Crystal & Symmetry & Case & Method & Remark & Volume [Å³ per atom] & expt. \\
\hline
AgCuZnGeTe4 & I-4 & - & GGA-PBEsol & - & 28 & - \\
BaCuGe$_{2}$ & R-3m, No. 166 & - & BLYP & - & 25 & - \\
C$_{4}$H$_{12}$P$_{10}$S$_{8}$ & P-1, No. 2 & pressure: 2 GPa & r²SCAN+D3(BJ) & - & 15 & - \\
W$_{2}$Mo$_{2}$SeTe$_{7}$ & P3m1, No. 156 & uniaxial strain ε = +1% along [1-100] & rev-vdW-DF2 & - & 25 & - \\
Ag$_{3}$NbSe$_{3}$Te & R3m, No. 160 & - & GGA-PBEsol & - & 29 & - \\
Pb$_{2}$MgSbBi & Cmc2$_{1}$, No. 36 & - & HSE & - & 32 & - \\
FrCs3H4O4 & Cm & - & HSE & - & 20 & - \\
Co$_{2}$Ni$_{3}$Pt$_{3}$Al$_{4}$ & Pm, No. 6 & pressure: 10 GPa & EAM (force field) & doubtful: it relaxed to a cell whose proportions differ from the given one's by over 8% & 13 & - \\
β-chromic phosphate & - & AFM, alternating (001) planes & GGA-PBEsol & - & 10 & CrPO4 (Imma): volume 11.74 Å³/atom (diffraction) \\
Ti$_{4}$Ru$_{2}$Fe$_{4}$Ir$_{2}$Zn$_{3}$Ga & Fmm2, No. 42 & pressure: 2 GPa & r²SCAN & doubtful & 13 & - \\
LaNa3S3 & R-3 & - & PET-OMAD-S (machine-learned potential) & - & 25 & - \\
Na$_{2}$ZnSnSe$_{4}$ & Fmm2, No. 42 & - & HSE & - & 24 & - \\
Ti$_{2}$Pt$_{3}$Ni$_{3}$ & Pmmm, No. 47 & uniaxial strain ε = +1% along [010] & r²SCAN & - & 13 & - \\
MgPbHg6Se8 & Pm & - & PET-OMat-S (machine-learned potential) & - & 31 & - \\
HfTa3Nb2Ru6 & P4mm & - & GGA-PBEsol & - & 16 & - \\
Ga$_{5}$Sb$_{3}$N$_{7}$As & P3m1, No. 156 & - & r²SCAN+rVV10 & - & 16 & - \\